First-principles data

Within r2SCAN+D3(BJ), Ga2Se3S2 (space group Cm) is found to have a formation energy from the elements of -0.44 eV/atom.
When VPt3 (I4/mmm) is measured, the formation enthalpy is -110 kJ/mol (direct synthesis calorimetry at 1473 K). VPt3 (space group P63/mmc) was studied in PBEsol, where its formation energy from the elements equals -0.46 eV/atom.
Within BEEF-vdW, Pb2AsP (space group Amm2) (remark: doubtful: it includes the strain energy of another functional's geometry) is found to have a formation energy from the elements of 0.16 eV/atom.
GeGa4STe6 (space group P-3m1) was studied in r2SCAN+rVV10, where its formation energy from the elements equals -0.20 eV/atom.
Within rev-vdW-DF2, TiSe2 (space group P63/mmc) is found to have a formation energy from the elements of -1.02 eV/atom.
RbKMg2BiSb (space group Aem2) was studied in SevenNet-0 (machine-learned potential), where its formation energy from the elements equals -0.54 eV/atom.
Within SCAN, PbSi6CGe6 (space group Cm) (remark: doubtful: it includes the strain energy of another functional's geometry) is found to have a formation energy from the elements of 0.21 eV/atom.
SrZn3Ga (space group I4mm) was studied in GAM, where its formation energy from the elements equals 0.01 eV/atom.
Hf4TiBN4 (space group I4/m) was studied in PBEsol, where its formation energy from the elements equals -1.73 eV/atom.
La2Cd2Ge (space group Cmcm) was studied in PBEsol, where its formation energy from the elements equals -0.49 eV/atom.
Within r²SCAN, CsGeO6Br (space group P312) (remark: doubtful: two programs disagree under PBEsol) is found to have a formation energy from the elements of -0.74 eV/atom.
Within MACE-MPA-0 (machine-learned potential), MgBeZn2S4 (space group I-42m) is found to have a formation energy from the elements of -1.01 eV/atom.